Q: What does DFT (LDA) give for Cd2SiO4 [Fddd]?
A: The isotropic shear modulus is 44.9 GPa, the isotropic Young's modulus is 122 GPa, the isotropic Poisson's ratio is 0.355, the elastic constant C11 is 207 GPa, the elastic constant C12 is 80.7 GPa and the elastic constant C13 is 149 GPa.

Q: What does optB86b-vdW give for rock-salt LiI?
A: The lattice constant a is 5.957 Å.
Measurements on it find a = 6.01 Å (rock salt).

Q: What does revPBE give for monoclinic InBr3 [No. 12] (remark: it relaxed far from the starting structure)?
A: The volume is 46.9 Å³ per atom.
In the lab, InBr3 (C2/m) shows a volume of 30.33 Å³/atom (diffraction).

Task: estimate the SCAN result for orthorhombic Ba2YGaTe5 [No. 36].
Answer: formation energy -1.47 eV per atom

Task: estimate the revPBE result for 2H-MoSe2 (remark: it relaxed far from the starting structure; from a calculation that gave no moduli).
Answer: elastic constant C11 110 GPa, elastic constant C12 25.5 GPa, elastic constant C13 0.0 GPa, elastic constant C33 0.2 GPa, elastic constant C44 0.0 GPa and elastic constant C66 42.1 GPa
When MoSe2 (P63/mmc) is measured, the C11 is 191 GPa (single crystal, micro-Brillouin light scattering), the C12 is 49 GPa (single crystal, micro-Brillouin light scattering), the C33 is 54.9 GPa (femtosecond pump-probe), the C44 is 17.75 GPa (Raman spectroscopy) and the C66 is 71 GPa (single crystal, micro-Brillouin light scattering).

Task: estimate the rVV10 result for argutite (GeO2).
Answer: bulk modulus 198 GPa
Experiment gives it a bulk modulus of 265 GPa (rutile, single crystal, isothermal, K' assumed 4, diamond anvil cell XRD).

Task: estimate the r2SCAN0 result for trigonal RbFeMo2O8 [No. 164].
Answer: spin moment of Fe 4.16 μB
In experiments on RbFeMo2O8 (P-3), the ordered moment is 3.9 μB (for Fe).

Q: What does revPBE+D3 give for zinc-blende CdTe [F-43m] (remark: of the electrons alone, at long wavelengths)?
A: The refractive index is 2.89 and the birefringence is 0.000.
Experiment gives it a refractive index of 2.67 (at 2000 nm).

Q: What does vdW-DF-cx give for monoclinic CsSbS2 [No. 14]?
A: The theoretical band gap is 1.73 eV.

Task: estimate the DFT-PBE result for cubic BaSnO3 [No. 221].
Answer: theoretical band gap 0.48 eV
Measurements on BaSnO3 (Pm-3m) find a band gap of 3.0 eV.

Task: estimate the r2SCAN+rVV10 result for B1 AgBr (remark: without LO-TO splitting).
Answer: highest zone-center phonon frequency 92 cm⁻¹
In experiments on it, the highest zone-centre phonon is 85 cm⁻¹ (25 K, far-infrared reflection).

Q: What does r2SCAN+D3 give for orthorhombic BaFeF4 [No. 36]?
A: The lattice constant a is 4.298 Å, the lattice constant b is 14.761 Å and the lattice constant c is 5.654 Å.
In the lab, it shows a = 4.24 Å (on the paper's own axes).

Task: estimate the r2SCAN0 result for rhombohedral B4C [No. 166].
Answer: Debye temperature 1500 K
Measurements on it find a Debye temperature of 1370 K (calorimetric).

Task: estimate the DFT-PBEsol result for monoclinic BiCdO2Cl [No. 11].
Answer: volume 18.8 Å³ per atom
In experiments on BiCdO2Cl (P21/m), the volume is 18.65 Å³/atom (293 K, diffraction).

Task: estimate the optB86b-vdW result for spinel MnFe2O4.
Answer: net magnetic moment 0.71 μB per atom
In the lab, it shows a saturation moment per atom of 0.65 μB (spinel, 0 K).

Q: What does BLYP give for tetragonal LaAuSb2 [No. 129]?
A: The formation energy is -0.69 eV per atom.

Q: What does vdW-DF3-opt2 give for perovskite KZnF3 [Pm-3m]?
A: The formation energy is -2.70 eV per atom.

Q: What does revPBE+D3 give for Mn2SiO4 olivine (remark: D3 may have made this false; in its own antiferromagnetic order)?
A: The net magnetic moment is 0.00 μB per atom.

Task: estimate the DFT (LDA) result for hexagonal Nd3Ni13B2 [No. 191] (remark: 4f moments left out).
Answer: spin moment of Ni 0.15 μB

Task: estimate the r2SCANh result for Rb3Ti3O(PO4)3(P2O7) [Pca21].
Answer: theoretical least direct gap 4.07 eV
Measurements on it find a band gap of 3.54 eV (orthorhombic, UV-Vis diffuse reflectance).

Task: estimate the DFT-HSE06 result for tetragonal LiBa4Ga5Se12 [No. 114].
Answer: volume 28.1 Å³ per atom
Measurements on it find a volume of 27.35 Å³/atom (93 K, diffraction).

Q: What does PBE+D3 give for zircon-type YVO4 (remark: of the electrons alone, at long wavelengths)?
A: The refractive index is 2.06 and the birefringence is 0.204.
Experimentally, it has a refractive index of 1.98 (zircon type, at 589 nm, synthetic) and a size of the birefringence of 0.2268 (single crystal, at 589 nm, positive uniaxial).

Q: What does optB86b-vdW give for GdAgGe [P-62m]?
A: The longitudinal speed of sound is 4.13 km/s, the transverse speed of sound is 2.36 km/s and the Debye temperature is 283 K.

Task: estimate the G0W0@HSE06 result for orthorhombic CsErZnSe3 [No. 63] (using the r2SCAN-rVV10 relaxed structure) (remark: 4f levels left out).
Answer: theoretical least direct gap 4.06 eV
Experiment gives it an optical gap of 2.56 eV (for the face normal to the 10.9 Å axis, at an unstated temperature, by optical absorption, on a single crystal).